Calculated properties

We ran PET-OMat-S+D3(BJ) (machine-learned potential) on Cd2HgTe3 [No. 156] and found that its arithmetic mean of the Voigt and Reuss shear moduli is 10.63 GPa, its Hill Young's modulus EH is 29.22 GPa, its elastic modulus C11 is 57.61 GPa, its elastic modulus C12 is 31.31 GPa, its elastic modulus C13 is 27.47 GPa and its elastic modulus C33 is 60.68 GPa. When rock-salt thallous bromide [No. 225] is calculated with PBE, the arithmetic mean of the Voigt and Reuss shear moduli is 6.48 GPa, the Hill Young's modulus EH is 17.22 GPa, the elastic modulus C11 is 35.83 GPa, the elastic modulus C12 is 7.08 GPa and the elastic modulus C44 is 3.55 GPa. When TlBr (Pm-3m) is measured, the shear modulus is 8.7 GPa and the Young's modulus is 23 GPa. We ran SevenNet-l3i5 (machine-learned potential) on N7Ti6Zr [No. 12] and found that its arithmetic mean of the Voigt and Reuss shear moduli is 140.8 GPa and its Hill Young's modulus EH is 362.3 GPa. We ran MACE-MPA-0 (machine-learned potential) on rock-salt cuprous bromide and found that its arithmetic mean of the Voigt and Reuss shear moduli is 11.05 GPa, its Hill Young's modulus EH is 30.69 GPa, its elastic modulus C11 is 55.34 GPa, its elastic modulus C12 is 41.16 GPa, its elastic modulus C44 is 14.88 GPa and its Poisson's ratio from the Hill-averaged bulk and shear moduli is 0.389. When HfMoCo4 [F-43m] is calculated with PET-OMat-S (machine-learned potential), the arithmetic mean of the Voigt and Reuss shear moduli is 81.48 GPa, the Hill Young's modulus EH is 212.3 GPa, the elastic modulus C11 is 277.4 GPa, the elastic modulus C12 is 130.8 GPa and the elastic modulus C44 is 87.44 GPa. When CTaZr2 [No. 194] is calculated with PET-OMat-S (machine-learned potential), the arithmetic mean of the Voigt and Reuss shear moduli is 54.33 GPa, the Hill Young's modulus EH is 145.2 GPa, the elastic modulus C11 is 248.3 GPa, the elastic modulus C12 is 130.7 GPa, the elastic modulus C13 is 80.60 GPa and the elastic modulus C33 is 254.8 GPa. We ran PET-OMat-S (machine-learned potential) on PbFe2TiO6 [R3] and found that its arithmetic mean of the Voigt and Reuss shear moduli is 53.41 GPa, its Hill Young's modulus EH is 142.7 GPa, its elastic modulus C11 is 252.6 GPa, its elastic modulus C12 is 123.7 GPa, its elastic modulus C13 is 87.80 GPa and its elastic modulus C33 is 211.0 GPa. We ran MACE-MPA-0 (machine-learned potential) on CaMgS2 [No. 166] and found that its arithmetic mean of the Voigt and Reuss shear moduli is 42.08 GPa, its Hill Young's modulus EH is 104.1 GPa, its elastic modulus C11 is 118.5 GPa, its elastic modulus C12 is 39.44 GPa, its elastic modulus C13 is 37.85 GPa and its elastic modulus C33 is 125.7 GPa. We ran PBEsol on CuOTeY [No. 25] and found that its arithmetic mean of the Voigt and Reuss shear moduli is 30.70 GPa, its Hill Young's modulus EH is 81.57 GPa, its Poisson's ratio from the Hill-averaged bulk and shear moduli is 0.328, its polycrystalline P-wave velocity is 4.458 km/s, its transverse sound velocity vt of the polycrystalline aggregate is 2.255 km/s and its Debye temperature from elastic constants is 275.6 K. We ran MACE-MPA-0 (machine-learned potential) on CoPtSi2 [No. 4] and found that its arithmetic mean of the Voigt and Reuss shear moduli is 43.77 GPa and its Hill Young's modulus EH is 122.7 GPa. When SnS2 [Fd-3m] is calculated with PBE+D3, the arithmetic mean of the Voigt and Reuss shear moduli is 27.26 GPa, the Hill Young's modulus EH is 67.00 GPa, the elastic modulus C11 is 65.92 GPa, the elastic modulus C12 is 28.88 GPa and the elastic modulus C44 is 35.31 GPa. We ran PBEsol on C2HfSi [No. 156] and found that its arithmetic mean of the Voigt and Reuss shear moduli is 34.41 GPa, its Hill Young's modulus EH is 96.88 GPa, its elastic modulus C11 is 297.1 GPa, its elastic modulus C12 is 103.0 GPa and its elastic modulus C13 is 109.2 GPa. We ran PET-MAD-S 1.6 (machine-learned potential) on CuAl2 (copper dialuminide) [No. 225] (keeping the PtAl2 lattice) and found that its arithmetic mean of the Voigt and Reuss shear moduli is 54.37 GPa, its Hill Young's modulus EH is 132.0 GPa, its elastic modulus C11 is 130.9 GPa, its elastic modulus C12 is 49.70 GPa, its elastic modulus C44 is 66.13 GPa and its Poisson's ratio from the Hill-averaged bulk and shear moduli is 0.213. In the lab, unstrained CuAl2 (I4/mcm) shows a shear modulus of 41.4 GPa (4.2 K, ultrasonic pulse-echo) and a Poisson's ratio of 0.34 (4.2 K, ultrasonic pulse-echo). In the lab, unstrained CuAl2 (theta phase, I4/mcm) shows a Young's modulus of 109.9 GPa (4.2 K, pulse-echo-overlap ultrasound). We ran PBE on CdSb4Zn [No. 22] and found that its arithmetic mean of the Voigt and Reuss shear moduli is 16.08 GPa, its Hill Young's modulus EH is 41.13 GPa, its Poisson's ratio from the Hill-averaged bulk and shear moduli is 0.279, its polycrystalline P-wave velocity is 2.954 km/s, its transverse sound velocity vt of the polycrystalline aggregate is 1.636 km/s and its Debye temperature from elastic constants is 173.4 K. When Si7Sn [No. 215] (keeping the Si7Ge lattice) is calculated with PBEsol, the arithmetic mean of the Voigt and Reuss shear moduli is 51.20 GPa, the Hill Young's modulus EH is 132.5 GPa, the elastic modulus C11 is 158.2 GPa, the elastic modulus C12 is 81.70 GPa, the elastic modulus C44 is 62.26 GPa and the Poisson's ratio from the Hill-averaged bulk and shear moduli is 0.294. We ran LDA on w-indium(III) nitride and found that its arithmetic mean of the Voigt and Reuss shear moduli is 56.48 GPa, its Hill Young's modulus EH is 149.9 GPa, its elastic modulus C11 is 226.9 GPa, its elastic modulus C12 is 114.2 GPa, its elastic modulus C13 is 94.48 GPa and its elastic modulus C33 is 239.3 GPa. Experiment gives InN (P63mc) a C12 of 104 GPa (wurtzite, 300 K). Experiment gives InN (P63mc) a C11 of 225 GPa (film, grazing-incidence inelastic x-ray scattering), a C13 of 108 GPa (film, grazing-incidence inelastic x-ray scattering) and a C33 of 265 GPa (film, grazing-incidence inelastic x-ray scattering).